Simulation summary

Crystal; Space group; Case; Method; Remark; Result; measured
MgF2; Cmce; -; r2SCAN meta-GGA; -; cell volume per atom 11.9 Å³/atom; MgF2 (P42/mnm): volume 10.73 Å³/atom (diffraction)
In₂GaAl₂P₅; I4̄m2; -; GGA-PBEsol; -; heat of formation -0.38 eV atom⁻¹; -
Nb4Co3PtSi8; I-42m; -; r2SCAN meta-GGA; -; heat of formation -0.51 eV atom⁻¹; -
Pb₄GeSe₄Te; R3m; -; DFT-LDA; doubtful: it includes the strain energy of another functional's geometry; heat of formation -0.43 eV atom⁻¹; -
Ag₄Mg₅Tl; P4/mmm; (001) biaxial strain, ε∥ = +4.5%, ε⊥ = 0; GGA-PBEsol; doubtful; strain energy Es 29.62 meV per atom; -
YZn3Al2; Cmmm; on the lattice of YCu3Al2; r2SCAN meta-GGA; -; "nearest-neighbor distance averaged over all atoms 2.590 Å; Zn-site bond distance averaged over the first neighbor shell 2.694 Å"; -
MnAl2Sn; P63/mmc; -; r²SCAN-L; -; average DOS within approximately ±0.2 eV of the Fermi level 0.696 states/eV per atom; -
C₅H₄N₂O₃S₂; P1̄; under biaxial strain of -2.4% in the (001) plane; rVV10; -; conduction-band effective mass 2.44 m_0; -
GeSi₇; Cm; (010) biaxial strain, ε∥ = +1.6%, ε⊥ = 0; GFN1-xTB (tight binding); -; "hole effective mass mh* harmonically averaged over directions 0.287 m_0; strain energy Es 6.590 meV per atom; half-trace of the in-plane stress tensor (compression negative) 2.826 GPa"; -
Pt7Pd; Fm-3m; at 12 GPa; OFR2; -; average DOS within approximately ±0.2 eV of the Fermi level 1.735 states/eV per atom; -
AgGaTe₂; I4̄2d; under biaxial strain of +0.5% in the (001) plane; DFT-LDA; -; calculated band gap Eg 0.20 eV; unstrained AgGaTe2 (I-42d): band gap 1.32 eV
CsMnO₂; Fd3̄m; -; r²SCAN+rVV10; -; magnetic moment 1.00 μB per atom; -
Co₄AgAl₅; P4/mmm; -; GGA-PBEsol; -; "a-axis lattice constant 2.819 Å; lattice parameter c 15.34 Å; crystallographic density Dx 6.518 g/cm3; nearest-neighbor distance averaged over all atoms 2.478 Å"; -
CuSnSb₂; I4̄2d; P = 1.5 GPa; HSE06 hybrid DFT; -; calculated band gap Eg 0.00 eV; -
MgMn2Cl6; C2/m; -; DFT-LDA; "not the ground state; doubtful"; conduction-band effective mass 1.86 m_0; -
NiTa₂O₆; P4̄2₁m; -; PBE0; -; magnetic moment 0.22 μB per atom; -
C₆H₈In₂O₄; P1̄; -; rVV10; -; bulk elastic modulus 26 GPa; -
C₄H₁₀N₄O₂; P1̄; P = 4 GPa; DFT-LDA; doubtful; hole effective mass mh* harmonically averaged over directions 5.758 m_0; -
PtCu₆Al₇; P2/m; -; MACE-MPA-0 (machine-learned potential); doubtful: it relaxed to a cell whose proportions differ from the given one's by over 8%; bulk elastic modulus 128 GPa; -
Pd₂SiS₆; C2/m; -; r²SCAN+D3(BJ); -; heat of formation -0.48 eV atom⁻¹; -
Cu₂ZnSi₂; C2/m; under biaxial strain of +2% in the (001) plane; GGA-PBEsol; -; cell volume per atom 14.6 Å³/atom; -
TaMnPt₆; P4/mmm; -; HSE06 hybrid DFT; -; "average DOS within approximately ±0.2 eV of the Fermi level 0.347 states/eV per atom; spin polarization P close to the Fermi level -16.58 %; largest single-site spin moment (m_max) 4.452 μ_B"; -
GaAl₃P₄; Pmm2; under biaxial strain of -1.5% in the (100) plane; QSGW; -; calculated smallest direct gap 2.251 eV; -
TiCrP; P6̄2m; under biaxial strain of +0.8% in the (0001) plane; GGA-PBEsol; -; cell volume per atom 12.5 Å³/atom; unstrained TiCrP (P-62m): volume 12.96 Å³/atom (diffraction)
Sc₂S₂Se; Immm; shear strain of +1.5% between the [001] and [100] directions; GLLB-SC; -; hole effective mass mh* harmonically averaged over directions 0.402 m_0; -
Bi₂ScS₄Cl; C2/m; P = 1.5 GPa; PET-MAD-S 1.6 (machine-learned potential); -; cell volume per atom 22.6 Å³/atom; -
In₂Al₂NP₃; P3m1; -; GFN1-xTB (tight binding); doubtful: the cell is unstable against strain in DFT; "G_Hill 18.56 GPa; Young's modulus (Voigt–Reuss–Hill average) 51.11 GPa; c11 99.20 GPa; c12 58.44 GPa; c13 45.02 GPa; c33 127.1 GPa"; -
TiTaPt₂AlCu₃; Pmm2; -; EAM (force field); doubtful: it relaxed to a cell whose proportions differ from the given one's by over 8%; cell volume per atom 14.2 Å³/atom; -
SnGeO₄; Cmmm; under biaxial strain of +2.4% in the (100) plane; TPSS; -; cell volume per atom 11.3 Å³/atom; -
PdNi₈CuSn₂; P3m1; -; mBEEF; doubtful: it includes the strain energy of another functional's geometry; heat of formation -0.01 eV atom⁻¹; -
Fe₅Pt₃; I4̄m2; P = 1.5 GPa; GGA-PBEsol; -; "a-axis lattice constant 3.704 Å; lattice parameter c 14.98 Å; crystallographic density Dx 13.97 g/cm3; nearest-neighbor distance averaged over all atoms 2.586 Å; shortest Pt nearest-neighbour distance 2.576 Å; distance from Pt to its farthest first-shell neighbor 2.682 Å"; -
Cd₂Hg₂ZnSe₅; I4̄m2; +1% [001] uniaxial strain; N12; -; cell volume per atom 27.7 Å³/atom; -